## ScCoP in P31m
r2SCAN results
lattice constant a: 6.315 Å
unit-cell parameter c: 3.621 Å

## HfMn6Sn6 in P6/mmm
PBEsol results
lattice constant a: 5.314 Å
unit-cell parameter c: 8.817 Å
mass per unit volume: 9.397 g/cm³
average nearest-neighbour interatomic distance: 2.699 Å
minimum interatomic distance: 2.657 Å
experiment: a = 5.449, c = 8.977 Å (300 K, neutron powder diffraction)

## Cd$_{2}$HgTe$_{3}$ in Pmn2$_{1}$, Zn dopant on a Cd site (ZnCd) (site 1 of 2), 1 in 8
r2SCAN results
lattice constant a: 4.618 Å
unit cell dimension b: 13.85 Å
unit-cell parameter c: 6.517 Å
mean dopant-site bond length (CN = 4): 2.678 Å
ΔV/V (per-atom volumes): -1.711 %

## TiTaCo5Pt in Pmm2, Zr substituting for Ta, 1 in 4
r2SCAN results
lattice constant a: 3.615 Å
unit cell dimension b: 3.669 Å
unit-cell parameter c: 7.328 Å
mean dopant-site bond length (CN = 12): 2.633 Å
ΔV/V (per-atom volumes): 0.790 %

## Ru2IrCo3 in Amm2
r2SCAN results
lattice constant a: 4.161 Å
unit cell dimension b: 2.662 Å
unit-cell parameter c: 13.37 Å

## Mn$_{11}$Si$_{5}$ in Pm$\bar{3}$m, Al dopant on a Si site (AlSi) (site 1 of 3), 1 in 10
r2SCAN results
remark: doubtful
lattice constant a: 5.646 Å
mean dopant-site bond length (CN = 8): 2.474 Å
ΔV/V (per-atom volumes): 4.109 %

## ZrNiB$_{4}$ in Cmmm
r2SCAN results
lattice constant a: 7.129 Å
unit cell dimension b: 9.118 Å
unit-cell parameter c: 3.272 Å
mass per unit volume: 6.032 g/cm³
average nearest-neighbour interatomic distance: 1.921 Å
minimum interatomic distance: 1.702 Å

## Y$_{7}$Rh$_{3}$ in P6$_{3}$mc, Lu dopant on an Y site (LuY) (site 1 of 3), 1 in 28
r2SCAN results
lattice constant a: 9.803 Å
unit-cell parameter c: 6.228 Å
mean dopant-site bond length (CN = 3): 2.757 Å
ΔV/V (per-atom volumes): -0.331 %

## NiGaO$_{3}$, film with its surfaces parallel to the (001) planes, about 9 Å thick ({0001} on the underlying hexagonal axes)
PBEsol results
lattice constant a: 4.943 Å
unit cell dimension b: 4.944 Å
average nearest-neighbour interatomic distance: 1.871 Å
thickness between the outermost atoms: 6.745 Å

## MgS in Cmc2$_{1}$
HSE06 results
lattice constant a: 4.026 Å
unit cell dimension b: 6.977 Å
unit-cell parameter c: 6.447 Å
mass per unit volume: 2.067 g/cm³
average nearest-neighbour interatomic distance: 2.448 Å
mean separation ⟨d⟩ between sulfur and its 4 closest neighbors: 2.450 Å
experiment: MgS (cubic, Fm-3m): density = 2.68 g/cm³ (298 K)

## AgAlTe2 in I-42d
HSE06 results
lattice constant a: 6.384 Å
unit-cell parameter c: 12.10 Å
experiment: a = 6.3, c = 11.84 Å (chalcopyrite, 298 K)

## In$_{2}$ZrF$_{6}$ in P$\bar{3}$m1
r²SCAN+rVV10 results
lattice constant a: 6.101 Å
unit-cell parameter c: 4.894 Å

## PtAg3 in P-6m2, Mg substituting for Ag (next to 12 Ag), 3.7% Mg
r2SCAN results
lattice constant a: 2.826 Å
unit-cell parameter c: 9.576 Å
mean dopant-site bond length (CN = 12): 2.863 Å
ΔV/V (per-atom volumes): -0.105 %

## β-CoSO$_{4}$
r2SCAN results
remark: not the ground state
lattice constant a: 8.604 Å
unit cell dimension b: 6.674 Å
unit-cell parameter c: 4.742 Å
experiment: a = 8.624, b = 6.715, c = 4.744 Å (diffraction, on the paper's own axes)

## Sc$_{2}$CdSe$_{4}$ in I4$_{1}$/amd, Pb dopant on a Sc site (PbSc), 1 in 8
PBEsol results
lattice constant a: 7.942 Å
unit-cell parameter c: 11.27 Å
mean dopant-site bond length (CN = 6): 2.888 Å
ΔV/V (per-atom volumes): 2.019 %

## Ba$_{3}$Au$_{4}$Cu$_{2}$ in C2/m, Li dopant on a Cu site (LiCu), 1 in 6
r2SCAN results
lattice constant a: 11.90 Å
unit cell dimension b: 4.652 Å
unit-cell parameter c: 9.204 Å
mean dopant-site bond length (CN = 3): 2.621 Å
ΔV/V (per-atom volumes): 0.733 %

## TiPtNiZn in I$\bar{4}$m2
r2SCAN results
lattice constant a: 3.849 Å
unit-cell parameter c: 7.297 Å
mass per unit volume: 11.27 g/cm³
average nearest-neighbour interatomic distance: 2.652 Å
minimum interatomic distance: 2.652 Å

## SrMgAg$_{5}$ in I$\bar{4}$m2
r2SCAN results
lattice constant a: 7.264 Å
unit-cell parameter c: 5.486 Å

## Sr$_{2}$Ga$_{2}$Al in C2/m
PBEsol results
lattice constant a: 11.38 Å
unit cell dimension b: 4.592 Å
unit-cell parameter c: 11.35 Å
mass per unit volume: 4.377 g/cm³
average nearest-neighbour interatomic distance: 2.913 Å
conventional unit cell angle β: 119.1 deg

## zinc-blende BeS in F-43m, Pd substituting for Be, 1 in 27
r2SCAN results
lattice constant a: 4.894 Å
mean dopant-site bond length (CN = 4): 2.333 Å
ΔV/V (per-atom volumes): 1.557 %

## SrPt$_{4}$As$_{6}$ in C2/c, S dopant on an As site (SAs) (site 1 of 3), 1 in 24
r2SCAN results
lattice constant a: 8.653 Å
unit cell dimension b: 8.361 Å
unit-cell parameter c: 12.02 Å
mean dopant-site bond length (CN = 4): 2.483 Å
ΔV/V (per-atom volumes): -0.148 %

## Ga$_{4}$Al$_{3}$P$_{2}$As$_{5}$ in Cm
HSE06 results
lattice constant a: 13.18 Å
unit cell dimension b: 3.977 Å
unit-cell parameter c: 11.91 Å

## SrPdGe$_{3}$ in I4mm
r2SCAN results
lattice constant a: 4.497 Å
unit-cell parameter c: 10.22 Å
experiment: a = 4.468 Å (X-ray powder diffraction)

## ZrSn3S8 in P3m1, As substituting for S (site 4 of 8), 1 in 24
r²SCAN+D3(BJ) results
lattice constant a: 3.664 Å
unit-cell parameter c: 23.87 Å
mean dopant-site bond length (CN = 3): 2.712 Å
ΔV/V (per-atom volumes): 0.461 %

## La3Ni2O6 in I4/mmm, F substituting for O (4-fold site), 1 in 18
r2SCAN results
lattice constant a: 3.956 Å
unit-cell parameter c: 19.38 Å
mean dopant-site bond length (CN = 4): 2.477 Å
ΔV/V (per-atom volumes): 0.357 %

## MgYRh$_{4}$Sb$_{2}$ in R$\bar{3}$m
r2SCAN results
lattice constant a: 4.444 Å
unit-cell parameter c: 24.48 Å
mass per unit volume: 9.142 g/cm³
average nearest-neighbour interatomic distance: 2.647 Å
minimum interatomic distance: 2.493 Å

## Ba$_{3}$V$_{2}$O$_{8}$ in R$\bar{3}$m, Zr dopant on a vanadium site (Zr$_\text{V}$), 1 in 4
r2SCAN results
lattice constant a: 5.856 Å
unit-cell parameter c: 21.39 Å
mean dopant-site bond length (CN = 4): 1.953 Å
ΔV/V (per-atom volumes): 2.960 %

## beta-Ga$_{2}$O$_{3}$, Zr dopant on a Ga site (ZrGa) (4-fold site), 1 in 12
r2SCAN results
lattice constant a: 12.36 Å
unit cell dimension b: 3.092 Å
unit-cell parameter c: 5.924 Å
mean dopant-site bond length (CN = 4): 1.968 Å
ΔV/V (per-atom volumes): 4.488 %

## Ti5CrN6 in C2/m
PBEsol results
remark: not the ground state
lattice constant a: 5.123 Å
unit cell dimension b: 8.883 Å
unit-cell parameter c: 5.117 Å

## HfPdSb in Pnma
r2SCAN results
lattice constant a: 6.641 Å
unit cell dimension b: 4.391 Å
unit-cell parameter c: 7.954 Å
experiment: a = 6.754 Å (powder X-ray diffraction, on the paper's own axes)

## Mg$_{2}$Cd$_{3}$Se$_{3}$Te$_{2}$ in Cm
r2SCAN results
lattice constant a: 7.654 Å
unit cell dimension b: 4.419 Å
unit-cell parameter c: 18.16 Å

## Mn$_{5}$Os in P1
r2SCAN results
lattice constant a: 2.562 Å
unit cell dimension b: 4.751 Å
unit-cell parameter c: 5.882 Å
mass per unit volume: 11.58 g/cm³
mean separation ⟨d⟩ between osmium and its 12 closest neighbors: 2.541 Å